Computed values

## BaMg₂S₃ [Immm, No. 71]
DFT-PBEsol results
remark: without LO-TO splitting
highest phonon wavenumber at q = 0 (without LO–TO splitting): 344 cm-1

## LaSc₂NC₂ [P3̄m1, No. 164]
HISS results
remark: without LO-TO splitting
highest phonon wavenumber at q = 0 (without LO–TO splitting): 594 cm-1

## PtS₂Cl₆ [P1̄, No. 2], pressurized to 8 GPa
optB88-vdW results
remark: without LO-TO splitting
highest phonon wavenumber at q = 0 (without LO–TO splitting): 467 cm-1

## V₈Au [I4/mmm, No. 139]
DFT-PBEsol results
remark: without LO-TO splitting
highest phonon wavenumber at q = 0 (without LO–TO splitting): 342 cm-1

## TaNbRu [Fmmm, No. 69]
DFT-PBEsol results
remark: without LO-TO splitting
highest phonon wavenumber at q = 0 (without LO–TO splitting): 281 cm-1

## GaSeI [P2₁/m, No. 11]
HSE06+D3 results
remark: without LO-TO splitting
highest phonon wavenumber at q = 0 (without LO–TO splitting): 296 cm-1

## magnetite (iron(II,III) oxide), pressurized to 5 GPa
DFT-r2SCAN results
remark: without LO-TO splitting
highest phonon wavenumber at q = 0 (without LO–TO splitting): 646 cm-1
lab value: Fe3O4 (magnetite, Fd-3m) at ambient pressure: highest zone-centre phonon 668 cm⁻¹ (single crystal, A1g, highest of the Raman-active modes, polarized Raman)

## Y₂Se₂Te [P3̄m1, No. 164]
DFT-PBEsol results
remark: without LO-TO splitting
highest phonon wavenumber at q = 0 (without LO–TO splitting): 200 cm-1

## SnMoS₄ [R3m, No. 160]
rVV10 results
remark: without LO-TO splitting
highest phonon wavenumber at q = 0 (without LO–TO splitting): 399 cm-1

## W₅TiAl₂ [P4̄m2, No. 115]
PET-OMAD-S (machine-learned potential) results
remark: without LO-TO splitting
highest phonon wavenumber at q = 0 (without LO–TO splitting): 344 cm-1

## zinc-blende aluminum arsenide
DFT-PBEsol results
remark: without LO-TO splitting
highest phonon wavenumber at q = 0 (without LO–TO splitting): 353 cm-1
lab value: highest zone-centre phonon 363 cm⁻¹ (zinc blende, Raman)

## Mg₂HgSSe₂ [P3m1, No. 156]
SevenNet-0 (machine-learned potential) results
remark: without LO-TO splitting
highest phonon wavenumber at q = 0 (without LO–TO splitting): 293 cm-1